Calculated properties

Crystal	Symmetry	experiment	Method	Formation energy from the elements [eV per atom]
rutile NiF2	P42/mnm	formation enthalpy -159.5 kcal/mol (298 K)	vdW-DF-cx	-1.69
A15 Nb$_3$Ir	-	-	LDA	-0.42
xenotime holmium phosphate	-	formation enthalpy -1972 kJ/mol, or -3.406 eV/atom (powder, 298.15 K, oxide-melt solution calorimetry)	revPBE+D3	-3.01
cesium iodate	R3m, rhombohedral	CsIO3 (phase not stated): formation enthalpy -525.9 kJ/mol (298 K)	revPBE+D3	-0.95
chalcopyrite zinc germanium arsenide	I-42d, tetragonal	formation enthalpy -73.2 kJ/mol	B3LYP	-0.24
NaCl-type dysprosium arsenide	-	formation enthalpy -78.1 kcal/mol (NaCl structure)	MS2	-1.60
Magnéli phase V$_5$O$_9$	-	formation enthalpy -3380.4 kJ/mol, or -2.5025 eV/atom (298 K)	BEEF-vdW	-2.35
L12 PtCu$_3$	-	formation enthalpy -43.2 kJ/mol	HSE06+D3	-0.17
ICl	P21/c	formation enthalpy -8.44 kcal/mol (α, 298 K)	HSE06+D3	-0.21
PdTe2	P-3m1	formation enthalpy -75.75 kJ/mol (298.15 K, solution calorimetry)	r²SCAN	-0.31
Eu9MgB20O41S2	P63/m	-	r²SCAN	-2.87
double perovskite barium yttrium tantalate	Fm-3m, cubic	-	r2SCAN+D3	-3.52
lawsonite (CaAl$_2$Si$_2$O$_7$(OH)$_2$·H$_2$O)	Cmcm, orthorhombic	formation enthalpy -1165.2 kcal/mol for CaAl2Si2O8(H2O)2 (lawsonite, 298 K)	vdW-DF3-opt2	-2.52
Hg$_7$InS$_6$Cl$_5$	P-1, triclinic	-	r2SCAN+D4	-0.62
NaB$_{15}$	Imma, orthorhombic	-	PBE0	-0.05
magnesium tetraboride	Pnma, orthorhombic	formation enthalpy -105.1 kJ/mol (298 K)	r²SCAN	-0.17